Task: estimate the PET-OMat-S (machine-learned potential) result for NbTa3N4 (Imm2).
Answer: shear modulus (Hill average) 218.7 GPa, Young's modulus (Hill average) 539.5 GPa, Poisson's ratio (Hill average) 0.233, longitudinal speed of sound in a polycrystal 6.938 km/s, transverse speed of sound in a polycrystal 4.093 km/s and elastic Debye temperature 607.2 K

Q: What does PBEsol give for InGaAs2 (R-3m) (+1.5% biaxial strain in the (11-20) plane)?
A: The volume is 20.9 Å³/atom.

Task: estimate the PBEsol+D3 result for C6H4S4 (P-1) (under 4.5 GPa).
Answer: hole mass (harmonic mean over directions) 1.664 m_e

Task: estimate the r2SCAN result for Pd3Pt3Ge8 (Pm) (Pm order with 50% unlike pairs).
Answer: density 10.04 g/cm³, mean distance to the nearest neighbour 2.543 Å, lattice constant a 6.896 Å, lattice constant b 3.953 Å, lattice constant c 9.298 Å and β of the conventional cell 104.3 °

Q: What does PET-OMAD-S (machine-learned potential) give for Sc3Pd2Al4 (P-6)?
A: The bulk modulus is 94 GPa.

Q: What does PET-OMat-S (machine-learned potential) give for ZnCa2Si (Fm-3m)?
A: The longitudinal speed of sound in a polycrystal is 5.107 km/s, the transverse speed of sound in a polycrystal is 3.144 km/s and the elastic Debye temperature is 358.6 K.

Q: What does HSE06 give for Pb2Se3 (R-3c) (+1% equibiaxial strain in (0001), other strain components zero)?
A: The density of states within about 0.2 eV of the Fermi level is 0.677 states/eV per atom.

Task: estimate the MACE-MPA-0 (machine-learned potential) result for Zn2Au2Ca3Sb4 (P-3m1).
Answer: volume 26.1 Å³/atom

Q: What does SCAN give for HfTi2PdNi3P4 (Pm)?
A: The density of states within about 0.4 eV of the Fermi level is 0.335 states/eV per atom.

Task: estimate the HSE06 result for BeP2 (beryllium diphosphide) (P21/c) ((010)-plane biaxial strain: +0.5%).
Answer: lattice constant a 8.214 Å, lattice constant b 6.839 Å, lattice constant c 7.084 Å, density 2.425 g/cm³, mean distance to the nearest neighbour 2.148 Å and shortest distance from Be to its first shell of neighbours 2.129 Å
When unstrained BeP2 (phase not stated) is measured, the density is 2.49 g/cm³.

Task: estimate the PET-OMat-S (machine-learned potential) result for Sc3MoN4 (P2/c).
Answer: volume 10.9 Å³/atom

Q: What does HSE06 give for wurtzite gallium phosphide?
A: The theoretical smallest direct gap is 2.176 eV and the hole mass (harmonic mean over directions) is 0.285 m_e.
Measurements on GaP (F-43m) find a hole mass of 0.67 m_e (300 K). Measurements on GaP (wurtzite, P63mc) find a band gap of 2.13 eV (nanostructure, 4 K).

Task: estimate the AM05 result for Au2Ti (I4/mmm) ((110)-plane biaxial strain: +1.5%) (remark: doubtful: the smearing may have much effect on the result).
Answer: net moment 0.09 μB/atom

Q: What does rev-vdW-DF2 give for HfZr2S2Se4 (P3m1) (same cell size and shape as Zr2TiS2Se4)?
A: The theoretical band gap is 0.00 eV.

Task: estimate the r2SCAN result for Li3AsO4 (P-43n) (-1.5% biaxial strain in the (001) plane).
Answer: theoretical band gap 4.85 eV

Task: estimate the HSE06+D3 result for PdCaCl6 (R-3m).
Answer: theoretical smallest direct gap 2.312 eV